Computed values

Formula & Space group & Case & Theory & Remark & Result & measured \\
\hline
Hg$_3$SeTe$_2$ & #156 & - & DFT (PBEsol) & - & V/N 32.7 Å^3/atom & - \\
ordered MoS$_{0.5}$Se$_{1.5}$ & - & two-dimensional structure, +0.8% in-plane biaxial strain & optB86b-vdW & doubtful & orientationally averaged effective hole mass (harmonic average) 4.058 mₑ & - \\
MoSeTe & - & two-dimensional structure, +1% in-plane biaxial strain & DFT (PBE) & doubtful & ionisation energy 5.56 eV & - \\
ordered Ga$_{0.5}$Al$_{0.5}$N & #156 & - & GLLB-SC & - & computed minimum direct band gap 4.310 eV & - \\
perovskite RbMnF3 & Pm-3m & +2% biaxial strain in the (001) plane & DFT (PBEsol) & - & calculated density 4.300 g/cm³; average nearest-neighbor distance ⟨d$_{NN}$⟩ 2.283 Å; min. Rb–1NN distance 2.982 Å; longest Rb–neighbour distance in the first coordination sphere 3.033 Å; lattice strain Δd/d$_0$ of the (001) planes -1.510 % & unstrained RbMnF3 (perovskite, Pm-3m): density = 4.32 g/cm³ \\
Li$_2$H & #164 & - & DFT-LDA & - & lowest Γ-point phonon frequency excluding acoustic modes (imaginary reported as negative) 221.6 cm⁻¹ & - \\
wurtzite CdTe & - & - & optB88-vdW & - & G$_{VRH}$ 12.12 GPa; E$_{Hill}$ 32.81 GPa; elastic tensor component C$_{11}$ 54.09 GPa; elastic tensor component C$_{12}$ 30.95 GPa; elastic tensor component C$_{13}$ 25.21 GPa & CdTe (F-43m): shear modulus = 13.9 GPa (polycrystal), Young's modulus = 37.3 GPa \\
Sn$_2$CuAg$_5$ & #6 & (001) plane strained biaxially by +2.4% & DFT (r2SCAN) & - & V/N 18.4 Å^3/atom & - \\
CrFeCo2N4 & Cm & -0.5% biaxial strain in the (001) plane & DFT (r2SCAN) & - & cell parameter a 9.877 Å; b-axis lattice constant 2.987 Å; unit-cell edge length c 5.236 Å; calculated density 6.145 g/cm³; average nearest-neighbor distance ⟨d$_{NN}$⟩ 1.799 Å; min. N–1NN distance 1.757 Å & - \\
CSi$_2$O$_6$ & #5 & - & DFT (PBE) & - & V/N 10.7 Å^3/atom & - \\
Al$_2$GaBAs$_4$ & #8 & - & DFT (PBE) & - & V/N 21.6 Å^3/atom & - \\
rosiaite (PbSb$_2$O$_6$) & - & - & PET-MAD-S 1.6 (machine-learned potential) & - & V/N 14.8 Å^3/atom & volume = 14.49 Å³/atom (diffraction) \\
ordered Cd$_{0.5}$Zn$_{0.5}$S$_{0.75}$Se$_{0.25}$ & #156 & (0001) plane strained biaxially by -1.5% & PET-OMAD-S (machine-learned potential) & - & V/N 22.2 Å^3/atom & - \\
WMoO6 & P21 & - & mBJ & doubtful & electron effective mass m* 0.76 mₑ & - \\
HgS$_2$ & #205 & - & DFT (PBE) & - & lowest Γ-point phonon frequency excluding acoustic modes (imaginary reported as negative) 11.58 cm⁻¹ & - \\
CuBr & #225 & - & DFT (PBEsol) & - & V/N 18.4 Å^3/atom & CuBr (F-43m): volume = 23.03 Å³/atom (diffraction) \\
LiCu6Cd & P4/mmm & - & AM05 & doubtful: it relaxed to a cell whose proportions differ from the given one's by over 8% & formation energy per atom 0.06 eV per atom & - \\
NiHfSi$_2$ & #31 & +1.5% biaxial strain in (001), no Poisson relaxation & DFT (PBEsol) & - & density of states within about 0.2 eV of the Fermi energy 0.301 states/eV per atom; elastic strain energy 7.469 meV/atom; mean in-plane normal stress in the tension-positive convention 5.657 GPa & - \\
Li$_4$GeO$_4$ & #2 & - & PBE0@PBE & - & computed minimum direct band gap 6.689 eV & - \\
Mg2SiGeN4 & Pc & +0.75% biaxial strain in the (010) plane & HSE06@PBE & - & computed minimum direct band gap 4.966 eV & - \\
Sn$_3$TiS$_8$ & #166 & - & PW91 & - & electron effective mass m* 0.60 mₑ & - \\
BN & F-43m & at 1.5 GPa & DFT (r2SCAN) & - & cell parameter a 3.605 Å; calculated density 3.518 g/cm³; average nearest-neighbor distance ⟨d$_{NN}$⟩ 1.561 Å; min. B–1NN distance 1.561 Å; longest B–neighbour distance in the first coordination sphere 1.561 Å; volume change -0.380 % & BN (cubic, F-43m) at ambient pressure: density = 3.48 g/cm³ (theoretical full density); BN (zincblende, F-43m) at ambient pressure: a = 3.616 Å (X-ray powder diffraction) \\
GaCuSSe & #9 & at 2 GPa & DFT (PBEsol) & - & volume change -2.363 % & - \\
Zn$_3$SiO$_5$ & #129 & - & DFT (PBE) & - & V/N 11.0 Å^3/atom & - \\